According to DFT (PBEsol), Ba₂CuO₂Cl (space group R3̄m) (+2% biaxial strain in the (0001) plane, other dimensions held) has a strain-induced change in total energy of 6.177 meV per atom and an average in-plane stress (σxx + σyy)/2 (tensile > 0) of 2.143 GPa.
At the DFT (PBE) level, RhPd (space group P4/mmm) (-1.2% uniaxial strain along [110]) shows a cell volume per atom of 15 A^3/atom.
At the DFT (PBE) level, WO3 (space group Pm-3m) (on the lattice of ReO3) (remark: doubtful) shows an elastic stiffness constant C11 of 715.5 GPa, a Poisson's ratio (Voigt–Reuss–Hill average) of 0.293 and a longitudinal sound velocity vl (polycrystalline) of 7.989 km s⁻¹.
According to DFT-LDA, Pb2ZrTiO6 (space group Amm2) (at 10 GPa) has a calculated energy gap of 2.2 eV.
At the PW91 level, Ti₄MoN₃ (space group P6₃/mmc) shows a DOS within ~0.4 eV of EF of 0.603 states/eV per atom.
According to DFT (PBEsol), SrPb₃ (space group Pm3̄m) (+3% biaxial strain in the (111) plane) has a cell volume per atom of 31 A^3/atom. In experiments on unstrained SrPb3 (P4/mmm), the volume is 30.84 Å³/atom (diffraction).
At the AM05 level, Ga₅AlAs₆ (space group P4̄m2) (at 6 GPa) shows an effective mass of electrons of 0.07 m_e.
At the GW (G0W0@PBE) level, Ti3SiO8 (space group C2/m) shows a calculated energy gap of 2.9 eV.
At the DFT (PBEsol) level, TaTiW2 (space group Pmmm) (remark: without LO-TO splitting) shows a highest phonon wavenumber at q = 0 (without LO–TO splitting) of 285 cm-1.
According to DFT (PBE), half-Heusler VFeSb (on the lattice of NbFeSb) has an isotropic shear modulus μ (Hill approximation) of 41.59 GPa, a Young's modulus (Voigt–Reuss–Hill average) of 110.4 GPa, an elastic stiffness constant C11 of 204.1 GPa, an elastic stiffness constant C12 of 57.61 GPa and an elastic stiffness constant C44 of 27.95 GPa.
At the DFT (PBE) level, ZrWMo2N4 (space group P-3m1) shows a DOS within ~0.2 eV of EF of 0.377 states/eV per atom.
According to optB88-vdW, TaNb₂N₃ (space group Amm2) has a cell volume per atom of 11 A^3/atom.